First-principles data

1. 8H-ZnS [P63mc], +2% biaxial strain in the (0001) plane, other dimensions held: DFT-PBEsol conduction-band effective mass 0.16 m0 [experiment: unstrained ZnS (F-43m): electron mass = 0.2 m_e (infrared cyclotron resonance in pulsed fields)]
2. S$_7$SeW$_4$ [No. 8], -2.4% equibiaxial strain in (100), other strain components zero: PBE+D3(BJ) (remark: doubtful) conduction-band effective mass 0.43 m0
3. FeLa$_2$LiO$_6$ [No. 148], -1.2% (0001) biaxial strain: DFT-PBEsol conduction-band effective mass 1.05 m0
4. Al$_8$SSe$_3$Te$_4$ [No. 156], -1.2% (0001) biaxial strain: r²SCAN+D3(BJ) conduction-band effective mass 0.61 m0
5. gallium tantalate [No. 1]: TPSS conduction-band effective mass 0.83 m0
6. SrLaGaO4 [I4mm], +2% uniaxial strain along [110], other dimensions held: DFT (LDA) conduction-band effective mass 0.68 m0
7. Pb$_4$SSe$_2$Te [No. 12], +1% strain applied along the [010] axis: DFT-PBE conduction-band effective mass 0.12 m0
8. La2TaNbO8 [P2], -0.5% uniaxial strain along [001]: DFT-PBEsol conduction-band effective mass 2.25 m0
9. CdO$_4$Zn$_3$ [No. 8], -1% strain applied along the [100] axis: RPBE conduction-band effective mass 0.10 m0
10. Pb4SSeTe2 [Pmm2, No. 25], (010)-plane biaxial strain: +0.8%: DFT-PBE (remark: doubtful) conduction-band effective mass 0.14 m0
11. Al$_2$GaInS$_6$ [No. 8]: DFT (LDA) (remark: doubtful) conduction-band effective mass 0.34 m0
12. Cd$_3$Se$_4$Zn [No. 156]: PW91 conduction-band effective mass 0.07 m0